{"formula": "Pt2PdGe4", "sg": "R-3m, no. 166", "case": "(11-20) surface, slab thickness = 4.0 Å", "xc": "r²SCAN+SOC", "workfunction [eV]": 4.68}
{"formula": "RbKNaSb", "sg": "F-43m, no. 216", "case": "(110) surface, slab thickness = 5.8 Å", "xc": "GGA-PBEsol", "E_vac − E_CBM [eV]": 1.79}
{"formula": "BeZn2Te3", "sg": "Imm2", "case": "(100) surface, 10.4 Å film", "xc": "r²SCAN+rVV10", "E_vac − E_CBM [eV]": 3.28}
{"formula": "LaRu2Sb2", "sg": "Cmme, no. 67", "case": "Pt_Ru (5-fold site), sublattice concentration 1/12", "xc": "HSE06", "electronic density of states near the Fermi level (within about 0.4 eV) [states/eV per atom]": 0.414}
{"formula": "InGa3Se4", "sg": "Cm", "xc": "LDA", "CBM effective mass [mₑ]": 0.10}
{"formula": "α-Li2O", "case": "(110) surface, slab thickness = 4.9 Å", "experiment": "bulk Li2O (Fm-3m): band gap 8.0 eV", "xc": "HSE06", "calculated band gap [eV]": 4.35}
{"formula": "MgNiIn", "sg": "Pnma", "case": "(100) surface, 8.5 Å film", "xc": "LDA", "calculated band gap [eV]": 0.00}
{"formula": "UIr2", "sg": "Fd-3m, no. 227", "case": "Zr_U, sublattice concentration 1/8", "xc": "HSE06", "electronic density of states near the Fermi level (within about 0.4 eV) [states/eV per atom]": 0.771, "spin polarization near the Fermi level [%]": 18.20, "maximum spin magnetic moment on a single atom [μB]": 2.106}
{"formula": "NiGe", "sg": "P4/nmm, no. 129", "case": "(001) surface, slab thickness = 4.8 Å", "xc": "r²SCAN+rVV10", "remark": "doubtful", "electronic density of states near the Fermi level (within about 0.2 eV) [states/eV per atom]": 0.269}
{"formula": "SbSeCl", "sg": "P21/m, no. 11", "case": "atomically thin sheet, 1 monolayer", "xc": "EV93", "E_vac − E_CBM [eV]": 4.28}
{"formula": "TaAlB", "sg": "Cmcm, no. 63", "case": "(001) surface, slab thickness = 7.7 Å", "xc": "r²SCAN+SOC", "workfunction [eV]": 4.12}
{"formula": "Sc4Zr", "sg": "I4/m, no. 87", "case": "(110) surface, slab thickness = 15.2 Å", "xc": "HISS", "electronic density of states near the Fermi level (within about 0.2 eV) [states/eV per atom]": 0.821}